{"formula": "HfNb2O12Sr4Ti", "sg": "I4/mmm", "xc": "MACE-MPA-0 (machine-learned potential)", "bulk modulus [GPa]": 168}
{"formula": "CaCl2 (calcium dichloride)", "sg": "Fm-3m", "case": "(110) slab, 7.0 Å slab", "xc": "HSEsol", "theoretical smallest direct gap [eV]": 5.476, "lab value": "bulk CaCl2 (Pnnm): band gap = 10.5 eV (single crystal, XPS and quantum yield)"}
{"formula": "(11-20)-oriented GaMgO4Sc surface", "sg": "R3m", "case": "8.2 Å slab", "xc": "DFT (LDA)", "remark": "doubtful: the cells may differ in a second way, such as a distortion that only some of them made, so their differences needn't come from the stated change", "ionization potential [eV]": 6.01}
{"formula": "MnCr2S4 (manganese thiochromite)", "sg": "Fd-3m", "xc": "DFT-PBEsol", "lattice constant a [Å]": 9.859, "lab value": "a = 10.129 Å (spinel)"}
{"formula": "KTaO3", "sg": "Pm-3m", "case": "N substituting for O, 4.17% N", "xc": "DFT-PBEsol", "theoretical widest gap near the Fermi level [eV]": 1.398, "theoretical gap between filled and empty levels [eV]": 0.000, "lab value": "undoped KTaO3 (perovskite, Pm-3m): band gap = 3.5 eV"}
{"formula": "Pt3Ru5", "sg": "P-6m2", "case": "Au substituting for Pt (next to 9 Pt and 3 Ru), 16.7% Au doping", "xc": "DFT-r2SCAN", "lattice constant a [Å]": 2.733, "lattice constant c [Å]": 17.81, "mean distance from the doped site to its 12 nearest neighbours [Å]": 2.826, "change in volume per atom [%]": 0.918}
{"formula": "PbSi2Sn", "sg": "P3m1", "xc": "WC", "formation energy [eV per atom]": 0.32}
{"formula": "Ge5N8Si", "sg": "Pm", "case": "In substituting for Ge (site 1 of 5), substitution level 1/10", "xc": "DFT-PBEsol", "substitution energy [eV]": 2.90}
{"formula": "(010)-oriented GeSi7 surface", "sg": "Cmm2", "case": "hydrogen-terminated film, 14.2 Å thick", "xc": "DFT-PBE", "distance between the film's outermost nuclei other than H [Å]": 12.88, "shortest distance between two atoms other than H [Å]": 2.358}
{"formula": "(100)-oriented Ge2MoSi2Ti surface", "sg": "C2", "case": "8.4 Å slab", "xc": "DFT-PBE", "surface energy [J/m²]": 1.47}
{"formula": "SnSi5", "sg": "P2/m", "xc": "GFN1-xTB (tight binding)", "shear modulus (Hill average) [GPa]": 38.20, "Young's modulus (Hill average) [GPa]": 98.64, "highest zone-centre vibration of the computed cell [cm⁻¹]": 488.3, "Poisson's ratio (Hill average)": 0.291, "Vickers hardness (empirical estimate) [GPa]": 5.769, "longitudinal speed of sound in a polycrystal [km/s]": 6.495}
{"formula": "(010)-oriented CuS2Zn surface", "sg": "Pmc2_1", "case": "13.0 Å slab", "xc": "DFT-PBE", "density of states within about 0.2 eV of the Fermi level [states/eV per atom]": 0.729}
{"formula": "(001)-oriented theta-aluminium oxide surface", "case": "5.4 Å slab", "xc": "DFT (LDA)", "surface energy [J/m²]": 1.34, "lab value": "Al2O3 (phase not stated): mean surface energy = 0.905 J/m² (face)"}
{"formula": "rhombohedral molybdenum(IV) sulfide", "case": "2D sheet, 3-layer", "xc": "DFT-r2SCAN", "theoretical band gap [eV]": 1.11}
{"formula": "(010)-oriented GaIn2 surface", "sg": "Fmmm", "case": "9.5 Å slab", "xc": "DFT-PBEsol", "work function [eV]": 3.99}
{"formula": "(110)-oriented HP3-silicon(IV) sulfide surface", "case": "6.0 Å slab", "xc": "HSE06@PBE", "ionization potential [eV]": 7.50}
{"formula": "MoSSe", "sg": "P-3m1", "case": "2D sheet, layer count 1", "xc": "MS2", "theoretical band gap [eV]": 1.70, "lab value": "MoSSe (P3m1): band gap = 1.96 eV (film, 1 layer, 13 K, scanning tunnelling spectroscopy)"}
{"formula": "β-Li3PO4", "sg": "Pmn21", "case": "Sn substituting for P, 1 in 4", "xc": "WC", "net spin moment of the cell [μB]": 1, "largest spin moment on one atom [μB]": 0.151}
{"formula": "low quartz (silicon dioxide)", "case": "(10-10) slab, 11.4 Å slab", "xc": "PBE+D3(BJ)", "remark": "doubtful: the cell's symmetry or starting geometry may have kept it from a lower structure", "ionization potential [eV]": 7.37, "lab value": "SiO2 (amorphous): ionisation energy = 9.4 eV"}
{"formula": "(11-20)-oriented Cd2MgSeTe2 surface", "sg": "P3m1", "case": "6.7 Å slab", "xc": "DFT-PBEsol", "electron affinity [eV]": 3.67}
{"formula": "Al2As2Ga3P3", "sg": "Cm", "xc": "PBE+D3(BJ)", "volume [Å³ per atom]": 21.5}
{"formula": "wurtzite indium(III) nitride", "case": "neutral C in an interstitial position, 36-atom supercell, In-rich conditions", "xc": "DFT-PBEsol", "formation energy [eV]": 4.21}
{"formula": "(111)-oriented L12-ordered Fe3Pt surface", "case": "6.4 Å slab", "xc": "DFT-PBEsol", "work function [eV]": 5.01}
{"formula": "Pt4S4SbSe11Sn4", "sg": "P3m1", "xc": "r2SCAN+rVV10", "density of states within about 0.4 eV of the Fermi level [states/eV per atom]": 0.239}